First-principles data

At the r2SCAN+rVV10, averaged at 300 K level, SnPb3S3I2 (P3m1, No. 156) shows an average hole effective mass of 0.26 m_0. According to r2SCAN, CuAlS2O8 (C2/m, No. 12) has a ΔE_f of -1.69 eV/atom. At the LDA level, GaPd (P2_13, No. 198) shows a ΔE_f of -0.70 eV/atom. In the lab, it shows a formation enthalpy of -143.2 kJ/mol (powder, direct synthesis calorimetry). At the PBEsol, fully quasi-harmonic level, TaTiB4 (Immm, No. 71) shows a PBEsol orientation-averaged coefficient of linear thermal expansion α at 300 K in the full quasiharmonic approximation of 5.1 ppm/°C. At the HSE06 level, Pb2KRbO3 (R32, No. 155) shows a calculated E_g^dir of 2.64 eV, a crystallographic density D_x of 5.78 g cm⁻³ and an energy relative to the most stable decomposition products of 21 meV per atom. At the r2SCAN level, Ta2BC (Cmcm, No. 63) shows a total magnetic moment per atom of 0.00 μB/atom. According to r2SCAN+rVV10, Tl3SbS4 (P-1, No. 2) has a crystallographic density D_x of 6.51 g cm⁻³, an energy relative to the most stable decomposition products of -11 meV per atom and an atomization energy per atom of 3.16 eV/atom. Measurements on Tl3SbS4 (P1) find a density of 6.45 g/cm³ (X-ray density, X-ray diffraction). At the r2SCAN, for the best-conducting or the mean polarisation level, NiLuSi (Pnma, No. 62) shows a first plasmon energy E_p (best-conducting or mean polarisation) of 16.85 eV. According to r2SCAN, PbRaBr4 (P4/mmm, No. 123) has an electronic part of the relative permittivity (ε_el) of 3.96. At the r2SCAN+rVV10 level, Y2CF2 (P-3m1, No. 164) shows a crystallographic density D_x of 5.19 g cm⁻³, an energy relative to the most stable decomposition products of -106 meV per atom and an atomization energy per atom of 6.38 eV/atom. At the r2SCAN+rVV10 level, ZrCl4 (Fdd2, No. 43) shows a crystallographic density D_x of 3.02 g cm⁻³, an energy relative to the most stable decomposition products of 31 meV per atom and an atomization energy per atom of 4.38 eV/atom. When ZrCl4 (P2/c) is measured, the density is 2.8 g/cm³ (298 K) and the cohesive energy is 4.28 eV per atom (heats of formation). According to r2SCAN+rVV10, tetragonal InTlSe2 (I4/mcm, No. 140) has a hole effective mass in the heaviest direction of 1.64 m_0, an energy separation to the next band at the valence band maximum of 0.98 eV, a mean effective mass m* of the heavier charge carrier of 0.48 m_0 and a contrast between electron and hole directions of 5.1. At the r2SCAN level, AlLi3 (Pm-3m, No. 221) shows a calculated band gap of 0.00 eV. According to G₀W₀@r2SCAN, PbCaSb2Br4 (P3m1, No. 156) (start: r²SCAN) has a lowest direct QP gap from one-shot GW starting from r2SCAN of 1.94 eV and an E_g,dir − E_g (G0W0 on r2SCAN) of 0.00 eV. According to a learned potential, in random cells that it relaxed and DFT didn't, NiLi2Si (F-43m, No. 216) (pair: Li Ni) has an E_ord (MLIP) of 48 meV per atom. At the r2SCAN+rVV10 level, Ir4NdB4 (P4_2/n, No. 86) (remark: 4f levels left out) shows a calculated band gap of 0.00 eV. At the r2SCAN+D4 level, BiCl3 (R32, No. 155) shows a m*_DOS,e of 1.38 m_0, a closest approach in energy of the next band to the lowest conduction band in the vicinity of the CBM of 0.00 eV, an electron effective mass in the lightest direction of 0.50 m_0, an electron effective mass in the heaviest direction of 0.80 m_0, a splitting between the lowest and next conduction bands at the conduction band minimum of 0.00 eV and a m*_DOS,h of 0.70 m_0. At the r2SCAN level, ScBaKF6 (P3m1, No. 156) shows a ΔE_f of -4.00 eV/atom. According to r2SCAN with independent particles and HSE06's gap, at long wavelengths, SbI2Cl (Immm, No. 71) (gap: HSE06, wavelength: 589, thickness: 500) has an index of refraction n(λ → ∞) at the independent-particle level of 2.86 and a static birefringence Δn (IPA) of 0.146. According to r2SCAN+rVV10, PdOsAs4 (Pc, No. 7) has a crystallographic density D_x of 9.24 g cm⁻³ and an atomization energy per atom of 4.51 eV/atom. According to r2SCAN, Pt5GaP (P4/mmm) has an atomic volume of 15.1 Å^3/atom. According to HSE06, SnZn2Se4 (I-4, No. 82) has a calculated E_g^dir of 1.77 eV. At the r2SCAN+D4 level, AuCuH2S2 (Cmme, No. 67) shows a crystallographic density D_x of 5.49 g cm⁻³ and an energy relative to the most stable decomposition products of 60 meV per atom. At the PBEsol level, rock-salt ZrN shows an atomic volume of 11.8 Å^3/atom. Experimentally, it has a volume of 11.99 Å³/atom (diffraction). According to r2SCAN+rVV10, ZrSe2S (P2_1/m, No. 11) has a conduction-band effective mass of 0.33 m_0. According to r2SCAN, TiMgLi2O4 (I-4, No. 82) has a low-frequency dielectric constant of 6.7. Experimentally, TiMgLi2O4 (alloy, Fm-3m) has a static permittivity of 15 (high-frequency dielectric measurement). At the r2SCAN level, Zr3Ga (I-4) shows an atomic volume of 21.4 Å^3/atom. At the r2SCAN level, BeIrSi (P4/nmm, No. 129) shows an atomic volume of 12.2 Å^3/atom. At the r2SCAN level, MgZnSe4C4N4 (P1, No. 1) shows a total magnetic moment per atom of 0.00 μB/atom. At the PBEsol level, YPdGa2 (Cmcm) shows a bulk resistivity at room temperature of 24.2 μΩ-cm. At the r2SCAN+rVV10 level, ThPbI6 (P-31c, No. 163) shows a calculated band gap of 2.64 eV. According to r2SCAN+rVV10, averaged at 300 K, Bi3SBr3 (C2/m, No. 12) has an average hole effective mass of 0.82 m_0.